Calculated properties

According to PBE+U, FeNi5O8 in R-3m has a volume of 10.4 Å^3/atom.

According to PET-OMat-S (machine-learned potential), CdZn5S6 in P3m1 (+1% equibiaxial strain in (0001)) has a volume of 21.4 Å^3/atom.

According to PBE, CsRbCd2F6 in Fm-3m (+2% uniaxial strain along [111]) has a volume of 18.7 Å^3/atom.

At the MACE-MPA-0 (machine-learned potential) level, Mg7MnAs4 in P-42m (at 1 GPa) (remark: doubtful: it relaxed to a cell whose proportions differ from the given one's by over 8%) shows a volume of 22.2 Å^3/atom.

At the PBEsol level, AgCuSn2 in P-3m1 shows a volume of 20.4 Å^3/atom.

According to r2SCAN, NbRu2Pt in Fm-3m has a volume of 15.2 Å^3/atom.

According to PBEsol, ordered Zr0.5Ti0.5Si in P2_1/m (+1% equibiaxial strain in (100)) has a volume of 16.2 Å^3/atom.

According to MACE-MPA-0 (machine-learned potential), Ta6AlSiC4 in P-6m2 has a volume of 12.9 Å^3/atom.

At the PBEsol level, InGaY2N4 in I-4 (at 10 GPa) shows a volume of 14.4 Å^3/atom.

According to PBE, KIr4O8 in I4/m (-1% equibiaxial strain in (001)) has a volume of 12.4 Å^3/atom. As measured, unstrained KIr4O8 (I4/m) has a volume of 12.23 Å³/atom (110 K, diffraction).

At the PBE level, HfWC2 in R-3m (+2% uniaxial strain along [1-100]) shows a volume of 11.5 Å^3/atom.

According to PET-MAD-S 1.6 (machine-learned potential), GaAlBP3 in P3m1 has a volume of 17.4 Å^3/atom.

At the SevenNet-l3i5 (machine-learned potential) level, CaPd2As2 in I4/mmm (+3% equibiaxial strain in (001)) shows a volume of 19.9 Å^3/atom.

According to r²SCAN+rVV10, SnBr4 in P-43m has a volume of 35.5 Å^3/atom. Measurements on SnBr4 (P21/c) find a volume of 38.96 Å³/atom (diffraction).

At the PBEsol level, InGa3Al2N6 in Cm shows a volume of 11.7 Å^3/atom.

According to PW91, rock-salt ScS in Fm-3m has a volume of 17.8 Å^3/atom. As measured, it has a volume of 17.23 Å³/atom (diffraction).

At the PBE level, Zn2SiO4 in I-42d (-1% equibiaxial strain in (001)) shows a volume of 11.7 Å^3/atom. Experimentally, unstrained Zn2SiO4 (R-3) has a volume of 12.46 Å³/atom (diffraction).

At the PBEsol level, Ba2ZrTiO6 in P4/mmm (uniaxial strain ε = +1.5% along [110]) shows a volume of 13.7 Å^3/atom.

At the PET-OMat-S (machine-learned potential) level, Co3Ni4Ge4 in P3m1 (+0.5% biaxial strain in the (11-20) plane) shows a volume of 12.4 Å^3/atom.

According to LDA, Li2TaNbO6 in R-3 (uniaxial strain ε = +2.4% along [0001]) has a volume of 10.3 Å^3/atom.

According to PBEsol, Sc5AlN6 in C2/m (-1% biaxial strain in the (001) plane) has a volume of 10.6 Å^3/atom.

According to r²SCAN+rVV10, trigonal Te in P3_221 has a volume of 34.3 Å^3/atom. In the lab, it shows a volume of 33.99 Å³/atom (diffraction).

According to PBE, CdGeN2 in P3m1 (+3% equibiaxial strain in (0001)) has a volume of 14.6 Å^3/atom.

According to rVV10, GeBiGa3Te7 in P3m1 (+1.5% biaxial strain in the (0001) plane) has a volume of 30.2 Å^3/atom.